First-principles data

Q: What does PBEsol+D3(BJ) give for HP-clinoenstatite MgSiO₃?
A: The calculated direct band gap is 4.859 eV.
As measured, MgSiO3 (enstatite, Pbca) has a band gap of 8.8 eV (300 K, normal-incidence specular reflectance).

Q: What does HSE06 give for Mg2Cd3SeSTe3 (C2221)?
A: The calculated direct band gap is 2.032 eV.

Task: estimate the mBJ result for Pb₂SnTi₃O₉ (P4/mmm) (at 4 GPa).
Answer: calculated direct band gap 1.653 eV

Task: estimate the sX-LDA result for CsMg3ZnNAs2 (Pmm2).
Answer: calculated direct band gap 0.419 eV

Q: What does HSE06 give for Li₂GeF₆ (R3)?
A: The calculated direct band gap is 9.064 eV.

Q: What does sX-LDA give for ZnGa₂GeO₆ (R3) (lattice parameters set to ZnIn₂GeO₆ values)?
A: The calculated direct band gap is 3.461 eV.

Task: estimate the HSE03 result for WTe₂ (P6̄m2) (-1% biaxial strain parallel to (0001)).
Answer: calculated direct band gap 1.381 eV

Task: estimate the HSE06 result for LaBi₂O₄Cl (P4/mmm).
Answer: calculated direct band gap 2.719 eV, directionally averaged hole effective mass (harmonic mean) 0.938 m₀ and optical transition energy (median) 7.476 eV
Measurements on LaBi2O4Cl (P21/c) find a band gap of 2.79 eV (powder, optical absorption edge).

Task: estimate the HSEsol result for GeTiO3 (P4mm).
Answer: calculated direct band gap 4.021 eV and directionally averaged hole effective mass (harmonic mean) 0.653 m₀

Task: estimate the HSE06 result for Na₃TaF₈ (C2/c) (at 8 GPa).
Answer: calculated direct band gap 6.843 eV

Q: What does PBEsol give for tetragonal LaVO₄ (I4₁/amd) (+2.25% biaxial strain parallel to (001))?
A: The calculated direct band gap is 3.070 eV.

Q: What does GLLB-SC give for CaSn2Te3 (P-3m1) (-1% biaxial strain in the (0001) plane)?
A: The calculated direct band gap is 1.098 eV.

Task: estimate the DD-r²SCANH result for RbLiTeBr₄Cl₂ (C2) (lattice parameters set to CsLiTeBr₄Cl₂ values).
Answer: calculated direct band gap 4.534 eV

Q: What does r²SCAN give for Mg₄SnTe₅ (Imm2)?
A: The calculated direct band gap is 1.691 eV.

Task: estimate the evGW0@r²SCAN result for MgZnC2N4 (R-3m).
Answer: calculated direct band gap 5.466 eV

Q: What does r²SCAN give for W2VReS8 (Imm2)?
A: The calculated direct band gap is 1.187 eV.